We ran MACE-MPA-0 (machine-learned potential) on Hf3SiO8 (Immm) and found that its volume is 11 Å³ per atom.

We ran rev-vdW-DF2 on W substituting for Ti in HfZrTiN3 (P3m1) (1 in 4) and found that its density of states within about 0.4 eV of the Fermi level is 0.346 states/eV per atom.

We ran PBEsol on a substitutional tungsten impurity at the zirconium site (W_Zr) in ZrTiN₂ (#156) (1/9 substitution) and found that its substitution energy is 2.7 eV.

We ran SCAN on Al₆P₂NAs₃ (#157) and found that its formation energy is -0.7 eV per atom.

When CuGaOS (11-20) (#156) (slab thickness = 3.5 Å) is calculated with PBEsol, the ionization energy is 5.5 eV.

When NbWGe₂Si₂ (010) (#8) (slab thickness = 9.8 Å) is calculated with PBE, the density of states within about 0.2 eV of the Fermi level is 0.509 states/eV per atom.

We ran PBEsol on a substitutional boron impurity at the carbon site (B_C) in zirconium sulfocarbide MAX phase (1/8 substitution) and found that its substitution energy is 0.6 eV.

We ran PBEsol on a substitutional nickel impurity at the cobalt site (Ni_Co) in TaCo₂ (#227) (1/16 substitution) and found that its substitution energy is 0.0 eV.

We ran r²SCAN0 on B3 aluminum monophosphide (110) (slab thickness = 3.9 Å) and found that its computed band gap is 3.9 eV. As measured, bulk AlP (F-43m) has a band gap of 2.45 eV (300 K, indirect).

When a (001)-oriented film of zirconium titanate (t_film ≈ 8 Å, surface ∥ parent {001}_tet, Se replacing the outermost O) is calculated with PBE, the ionization energy is 6.2 eV.

We ran PBEsol on a (110)-oriented film of nickel monoaluminide (film thickness ~8 Å) and found that its lattice constant a is 2.863 Å, its lattice constant b is 4.049 Å, its mean distance to the nearest neighbour is 2.430 Å and its height between the outermost atoms is 6.217 Å.

We ran rev-vdW-DF2 on Hf2P3I3 (Pm) and found that its density of states within about 0.4 eV of the Fermi level is 0.224 states/eV per atom.

We ran r2SCAN on Ba₂PtH₆ (110) (#64) (slab thickness = 5.4 Å) and found that its computed smallest direct gap is 2.416 eV.

When a substitutional iron impurity at the nickel site (Fe_Ni) (site 2 of 3) in Ni₃Ag₃Sn₂ (#115) (x_Fe = 8.33%) is calculated with PBE, the density of states within about 0.4 eV of the Fermi level is 0.556 states/eV per atom, the spin polarisation near the Fermi level is -7.61 %, the net spin moment of the cell is 2.458 μB and the largest spin moment on one atom is 2.379 μB.

When aluminium nitride (11-20) (slab thickness = 7.8 Å) is calculated with revPBE, the electron affinity is 2.7 eV. When AlN (P63mc) is measured, the electron affinity is 1.9 eV.

When Ta₂TiGe₂Si₄ (#21) is calculated with SevenNet-l3i5 (machine-learned potential), the volume is 15 Å³ per atom.

We ran PBE on the (001) surface of Co (Fd-3m) (7.6 Å film) and found that its density of states within about 0.2 eV of the Fermi level is 1.257 states/eV per atom, its spin polarisation near the Fermi level is -74.59 % and its largest spin moment on one atom is 1.907 μB.

When a neutral carbon vacancy (V_C) (site 3 of 4) in ZrTa₂C₃ (#164) (36-atom supercell, referenced to the pure elements) is calculated with PBEsol, the formation energy is 0.9 eV.

We ran PBE on a neutral aluminum vacancy (V_Al) (site 6 of 6) in Ta₂NbWAl₁₂ (#47) (32-atom supercell, referenced to the pure elements) (remark: doubtful: it includes the strain energy of another functional's geometry) and found that its formation energy is 1.9 eV.

We ran LDA on TaNbAl₆ (#12) and found that its density of states within about 0.4 eV of the Fermi level is 0.175 states/eV per atom.

When Pb₂AlGa₃O₈ (#1) is calculated with SevenNet-l3i5 (machine-learned potential), the transverse speed of sound in a polycrystal is 2.275 km/s and the elastic Debye temperature is 302.3 K.

When AlSb (I-4m2) is calculated with PBEsol, the volume is 23 Å³ per atom. Experiment gives AlSb (F-43m) a volume of 28.86 Å³/atom (diffraction).

We ran PBE on m-zirconium(IV) oxide (001) (slab thickness = 7.8 Å) (remark: doubtful: it includes the strain energy of another functional's geometry) and found that its surface energy is 1.2 J/m². Experimentally, ZrO2 (monoclinic, P21/c) has a mean surface energy of 1.9 J/m² (surface enthalpy, derived from calorimetric data).

When LaSiGeNbO8 (I-4m2) is calculated with PBEsol, the formation energy is -2.5 eV per atom.